* Zn$_{2}$NbTi (P4/mmm): PBEsol formation energy per atom -0.17 eV per atom
* ordered SrAl$_{0.5}$In$_{1.5}$ (Cm): PBEsol compression modulus 42 GPa
* Zn$_{3}$Cu$_{2}$O$_{5}$ (R3m), at the lattice parameters of Cd$_{2}$Zn$_{3}$O$_{5}$: r2SCAN mean nearest-neighbour (NN) spacing 2.010 Å, avg. NN distance at the Cu site (4 neighbors) 2.071 Å
* silver plumbite (C2/c), -2.4% (010) biaxial strain: r2SCAN energy difference ΔE with respect to the unstrained lattice 6.079 meV per atom, average in-plane stress (tensile positive) -2.318 GPa
* Mg6Ag2Pd (P-3m1): PBEsol lowest zone-center optical phonon frequency (negative if imaginary) 50.22 cm⁻¹, phonon-limited in-plane resistivity ρ$_{ab}$ at 300 K 5.349 micro-ohm cm, ρ$_{c}$ (phonon-limited, 300 K) 6.620 micro-ohm cm, λ 0.259, average distance an electron travels between collisions at 300 K 19.15 nm
* InGaAsN (P3m1): r2SCANh atomic volume 18.9 Å^3/atom
* Pt4Cu (I4/m): MACE-MPA-0 (machine-learned potential) compression modulus 227 GPa
* SnGa$_{2}$Te$_{4}$ (C2/m): PBEsol density of states within about 0.2 eV of the Fermi energy 0.314 states/eV per atom, Voigt–Reuss–Hill shear modulus 10.71 GPa, E$_{Hill}$ 28.43 GPa, isotropic Poisson ratio (VRH) 0.327, speed of sound (longitudinal, polycrystalline) 2.569 km/s, v$_{t}$ (polycrystal) 1.303 km/s
* Zr5Al (Cmmm): SOGGA11 calculated electronic band gap 0.00 eV
* WTi$_{2}$ (I4/mmm), +3% (001) biaxial strain: HISS lowest zone-center optical phonon frequency (negative if imaginary) 72.57 cm⁻¹
* In$_{2}$TlMo$_{3}$Hf$_{6}$ (Cmmm): r2SCAN formation energy per atom -0.22 eV per atom
* sodium chloride, +2.4% biaxial (110) strain at constant perpendicular cell length: MVS calculated electronic band gap 6.46 eV; vs expt.: unstrained NaCl (Fm-3m): band gap 8.5 eV
* In$_{7}$As$_{4}$Sb$_{3}$ (R3m): PBEsol (remark: doubtful; metallic, and in good metals electrons carry most of the heat; the lattice part leaves out scattering by electrons, so may be too high) lattice contribution to the c-axis thermal conductivity at 300 K 6.359 W/(m·K)
* ScGe2SbTe5 (Cm): WC (remark: doubtful: it includes the strain energy of another functional's geometry) formation energy per atom -0.36 eV per atom
* Zn$_{2}$PdBaSi (I4mm): PBEsol (remark: without LO-TO splitting) highest Γ-point phonon frequency 285 cm⁻¹
* chlorine (I4/m): LDA (remark: without LO-TO splitting) highest Γ-point phonon frequency 373 cm⁻¹; vs expt.: Cl (Cmce): highest zone-centre phonon 540 cm⁻¹ (15 K, Raman spectroscopy)